Crystal & Space group & System & Method & Remark & Result & lab value \\
\hline
CdMgMo$_6$ & P$\bar{4}$m2 & superlattice with 2/2 periodicity & r²SCAN+D3(BJ)-ATM+SOC & doubtful: the average over energy may be far from the value at the Fermi level itself, and can even change the other way & D(E) averaged from about 0.4 eV below to about 0.4 eV above E$_F$ 0.709 states/eV per atom & - \\
Ga$_2$AsSb & R$\bar{3}$m & - & PBEsol & - & D(E) averaged from about 0.4 eV below to about 0.4 eV above E$_F$ 0.460 states/eV per atom & - \\
Ni$_3$PtCo$_2$ & P3m1 & - & PBEsol+SOC & - & D(E) averaged from about 0.4 eV below to about 0.4 eV above E$_F$ 1.290 states/eV per atom; highest spin magnetic moment among all atomic sites 1.761 Bohr magnetons; largest magnitude of the atomic orbital moment μ$_L$ 0.088 Bohr magnetons & - \\
RhCoCr$_6$ & Pm$\bar{3}$ & superlattice with 1/1 periodicity & revTPSS & - & D(E) averaged from about 0.4 eV below to about 0.4 eV above E$_F$ 1.232 states/eV per atom; degree of spin polarisation around E$_F$ 1.55 %; highest spin magnetic moment among all atomic sites 0.978 Bohr magnetons & - \\
Al$_2$NiCoTi & Pm & superlattice with 1/1 periodicity & r2SCAN & - & D(E) averaged from about 0.4 eV below to about 0.4 eV above E$_F$ 0.745 states/eV per atom; degree of spin polarisation around E$_F$ -14.05 %; highest spin magnetic moment among all atomic sites 1.174 Bohr magnetons & - \\
Au$_8$PdAgSr$_2$ & P$\bar{6}$m2 & superlattice with 1/1 periodicity & HSE06 & doubtful & D(E) averaged from about 0.4 eV below to about 0.4 eV above E$_F$ 0.280 states/eV per atom & - \\
GaAlCo$_4$Nb$_2$ & P4/mmm & superlattice with 1/1 periodicity & WC & - & D(E) averaged from about 0.4 eV below to about 0.4 eV above E$_F$ 0.476 states/eV per atom; degree of spin polarisation around E$_F$ 22.37 %; highest spin magnetic moment among all atomic sites 0.987 Bohr magnetons; MAE (positive for easy axis) 0.000 meV atom⁻¹; MAE density (easy axis if positive) 0.001 MJ/m³; orbital magnetic moment of the most magnetic element 0.040 Bohr magnetons & - \\
GaAlRh$_2$ & R$\bar{3}$m & superlattice with 2/2 periodicity & PBEsol & - & D(E) averaged from about 0.4 eV below to about 0.4 eV above E$_F$ 0.409 states/eV per atom & - \\
Y2SiGe & Amm2 & 3 + 3 superlattice & PBEsol & - & D(E) averaged from about 0.4 eV below to about 0.4 eV above E$_F$ 0.513 states/eV per atom & - \\
Pd$_2$Ni$_2$TiZr & Cmm2 & superlattice with 2/2 periodicity & r2SCAN & - & D(E) averaged from about 0.4 eV below to about 0.4 eV above E$_F$ 0.697 states/eV per atom & - \\
CoMnSi & Pnma & - & optB88-vdW & - & D(E) averaged from about 0.4 eV below to about 0.4 eV above E$_F$ 0.772 states/eV per atom; degree of spin polarisation around E$_F$ -15.52 %; highest spin magnetic moment among all atomic sites 2.655 Bohr magnetons & ordered moment = 2.6 μB (for Mn, 4.2 K, neutron diffraction) \\
Ga$_2$Au$_6$CaBa & P4mm & superlattice with 1/1 periodicity & LDA & - & D(E) averaged from about 0.4 eV below to about 0.4 eV above E$_F$ 0.417 states/eV per atom & - \\
CoRhMo$_2$ & I4/mmm & - & PBEsol & - & D(E) averaged from about 0.4 eV below to about 0.4 eV above E$_F$ 0.710 states/eV per atom; arithmetic mean of the Voigt and Reuss shear moduli 138.9 GPa; Young's modulus (Voigt–Reuss–Hill average) 359.1 GPa; elastic stiffness constant C$_{11}$ 387.4 GPa; elastic stiffness constant C$_{12}$ 271.5 GPa; elastic stiffness constant C$_{13}$ 202.7 GPa & - \\
Ti6GeSb & Amm2 & 1 + 1 superlattice & r2SCAN & - & D(E) averaged from about 0.4 eV below to about 0.4 eV above E$_F$ 0.910 states/eV per atom & - \\
GaAlTiCd & Pmmm & superlattice with 3/3 periodicity & r2SCAN & - & D(E) averaged from about 0.4 eV below to about 0.4 eV above E$_F$ 0.358 states/eV per atom; Poisson's ratio (Voigt–Reuss–Hill average) 0.244; longitudinal sound speed in the polycrystalline material 5.464 km/s; polycrystalline shear wave velocity 3.179 km/s; Debye temperature (elastic) 410.7 K & - \\
GaPdNiBa & P2/m & superlattice with 1/1 periodicity & PBEsol & - & D(E) averaged from about 0.4 eV below to about 0.4 eV above E$_F$ 0.556 states/eV per atom & - \\
AgPdRhZr & Pmmm & - & WC & - & D(E) averaged from about 0.4 eV below to about 0.4 eV above E$_F$ 0.335 states/eV per atom & - \\
AlB2-type NbB2 & P6/mmm & - & WC & - & D(E) averaged from about 0.4 eV below to about 0.4 eV above E$_F$ 0.347 states/eV per atom & - \\
GaAlFe$_2$Mn$_4$ & Pmmm & superlattice with 2/2 periodicity & vdW-DF & - & D(E) averaged from about 0.4 eV below to about 0.4 eV above E$_F$ 0.873 states/eV per atom; degree of spin polarisation around E$_F$ 10.34 %; highest spin magnetic moment among all atomic sites 1.936 Bohr magnetons & - \\
Ni$_2$YbAs$_2$ & I4/mmm & - & PBEsol & doubtful: the average over energy may be far from the value at the Fermi level itself, and can even change the other way & D(E) averaged from about 0.4 eV below to about 0.4 eV above E$_F$ 2.161 states/eV per atom & - \\
CoTiB$_3$ & Cmcm & - & HSE06 & - & D(E) averaged from about 0.4 eV below to about 0.4 eV above E$_F$ 0.135 states/eV per atom & - \\
WAs & Pnma & - & PBEsol & - & D(E) averaged from about 0.4 eV below to about 0.4 eV above E$_F$ 0.516 states/eV per atom & - \\
Ca2Pb2AsP & P4mm & - & LDA & - & D(E) averaged from about 0.4 eV below to about 0.4 eV above E$_F$ 0.259 states/eV per atom; arithmetic mean of the Voigt and Reuss shear moduli 26.63 GPa; Young's modulus (Voigt–Reuss–Hill average) 67.41 GPa; elastic stiffness constant C$_{11}$ 84.83 GPa; elastic stiffness constant C$_{12}$ 51.77 GPa; elastic stiffness constant C$_{13}$ 19.31 GPa & - \\
CuGeAsS & R3m & - & LDA & - & D(E) averaged from about 0.4 eV below to about 0.4 eV above E$_F$ 0.106 states/eV per atom & - \\
TiHfCa$_2$Sb$_4$ & P2/m & superlattice with 1/1 periodicity & vdW-DF & - & D(E) averaged from about 0.4 eV below to about 0.4 eV above E$_F$ 0.393 states/eV per atom & - \\
Zn$_2$Ni$_2$SrBaSi$_4$ & C222 & - & r2SCAN & - & D(E) averaged from about 0.4 eV below to about 0.4 eV above E$_F$ 0.474 states/eV per atom & - \\
Pt$_2$NiCo & Pmmm & superlattice with 4/4 periodicity & r2SCAN & - & D(E) averaged from about 0.4 eV below to about 0.4 eV above E$_F$ 0.930 states/eV per atom; degree of spin polarisation around E$_F$ -59.54 %; highest spin magnetic moment among all atomic sites 2.126 Bohr magnetons & - \\
PtCo$_3$ & Pmmn & - & WC & - & D(E) averaged from about 0.4 eV below to about 0.4 eV above E$_F$ 0.889 states/eV per atom; degree of spin polarisation around E$_F$ -48.72 %; highest spin magnetic moment among all atomic sites 1.732 Bohr magnetons & - \\
Hf$_6$Ge$_2$N & P$\bar{3}$1m & - & rev-vdW-DF2 & - & D(E) averaged from about 0.4 eV below to about 0.4 eV above E$_F$ 0.744 states/eV per atom & - \\
Cu$_5$RhMo$_2$ & Amm2 & - & LDA & - & D(E) averaged from about 0.4 eV below to about 0.4 eV above E$_F$ 0.855 states/eV per atom & - \\
MoNbCN & P$\bar{3}$m1 & superlattice with 2/2 periodicity & LDA & - & D(E) averaged from about 0.4 eV below to about 0.4 eV above E$_F$ 0.540 states/eV per atom & - \\
Ti2Rh & I4/mmm & - & LDA & - & D(E) averaged from about 0.4 eV below to about 0.4 eV above E$_F$ 0.677 states/eV per atom & - \\